Computed values

At the PBEsol level, Mg2CuAs2O8 [No. 2] shows a net moment of 0.08 μB/atom.
At the vdW-DF-cx level, the manganese germanide Mn3Ge [No. 139] shows a net moment of 0.22 μB/atom. In the lab, it shows a saturation moment per atom of 0.23 μB (D0_22, 298 K, composition Mn3.4Ge).
At the r2SCAN level, CoNi2Ga [P4/mmm] (-3% biaxial strain in the (001) plane, other dimensions held) shows a net moment of 0.54 μB/atom.
According to OFR2, the cesium neodymium oxide CsNdO2 [No. 166] has a net moment of 0.75 μB/atom.
At the optB88-vdW level, FePt2Ga intermetallic [No. 139] (under uniaxial strain of +2% in the [001] direction) shows a net moment of 0.83 μB/atom.
According to BEEF-vdW, NbMn2Ga intermetallic [No. 225] has a net moment of 0.50 μB/atom.
According to rVV10, C10H10FeN4O10 [No. 2] has a net moment of 0.11 μB/atom.
According to HLE17, the lutetium iron cobalt carbide LuFe2CoC [No. 123] (in the unit cell of ScFe2CoC) (remark: doubtful: the cells may be in different spin or electronic states, so their differences needn't come from the stated change) has a net moment of 0.55 μB/atom.
According to optB88-vdW, Au7AgCoSn3 [Imm2] (remark: doubtful) has a net moment of 0.09 μB/atom.
According to r2SCAN, MoPt2S4Te2 [C2/m] has a net moment of 0.22 μB/atom.
According to HSE06, Mn2MoN [P-6m2] has a net moment of 1.30 μB/atom.
According to BLYP, the titanium vanadium oxide TiVO4 [No. 26] has a net moment of 0.17 μB/atom.
According to rSCAN, the cobalt gallium germanide CoGaGe [No. 129] (ε_biax = -2.4% in the (001) plane) has a net moment of 0.18 μB/atom.
At the HSE06 level, the chromium nickel fluoride CrNiF6 [No. 148] (ε_biax = -1% in the (0001) plane) shows a net moment of 0.00 μB/atom.
According to OFR2, CoAg2Ni6Cu6 [Fmm2] (at 2 GPa) has a net moment of 0.32 μB/atom.
According to r2SCAN, the uranium gold antimonide UAuSb2 [No. 129] has a net moment of 0.00 μB/atom. Measurements on it find a saturation moment per atom of 0.2 μB (1.9 K, spontaneous magnetization).
At the PBEsol level, Ti3MnPt12 intermetallic [No. 229] (in the unit cell of MnCr3Pt12) shows a net moment of 0.31 μB/atom.
According to OFR2, CsCl-type CoSi [Pm-3m] (-1% uniaxial strain along [111]) has a net moment of 0.35 μB/atom.
At the r2SCAN level, CoCu intermetallic [No. 221] (under 10 GPa) shows a net moment of 0.85 μB/atom.
According to PBEsol, the magnesium ruthenium iron oxide Mg2RuFeO6 [No. 146] (ordered, space group R3, 77% unlike pairs) (remark: doubtful) has a net moment of 0.20 μB/atom.
According to r2SCAN, the rubidium lithium nickel fluoride Rb2LiNiF6 [No. 225] (ferromagnetic) has a net moment of 0.10 μB/atom.
According to WC, the calcium manganese bismuth oxide Ca2MnBiO6 [No. 12] has a net moment of 0.29 μB/atom.
At the HSEsol level, TiCu2 intermetallic [No. 63] shows a net moment of 0.45 μB/atom.
At the LAK level, the potassium copper gallium fluoride KCuGaF6 [No. 5] shows a net moment of 0.11 μB/atom.
According to r2SCAN, MnPdP [P-62m] (spins up-up-down) has a net moment of 0.40 μB/atom.
According to HSE06, Pt5Ni2 intermetallic [No. 139] (under uniaxial strain of +0.5% in the [110] direction) (remark: doubtful: the cells may be in different spin or electronic states, so their differences needn't come from the stated change) has a net moment of 0.57 μB/atom.
According to OFR2, the uranium iridium boride UIr3B2 [No. 191] (under uniaxial strain of +1.5% in the [0001] direction, other dimensions fixed) has a net moment of 0.34 μB/atom.
According to PBEsol, the cesium erbium telluride CsErTe2 [No. 166] has a net moment of 0.70 μB/atom.
At the PBEsol level, Rh4NiMn5 intermetallic [No. 156] shows a net moment of 0.04 μB/atom.
According to PBEsol+SOC, MnAl2 intermetallic [No. 123] has a net moment of 0.41 μB/atom.
At the PBEsol level, Co5PtCu intermetallic [No. 107] (in the unit cell of Co5NiCu) shows a net moment of 1.15 μB/atom.
At the HSE06 level, RuPtAgAl intermetallic [No. 216] shows a net moment of 0.51 μB/atom.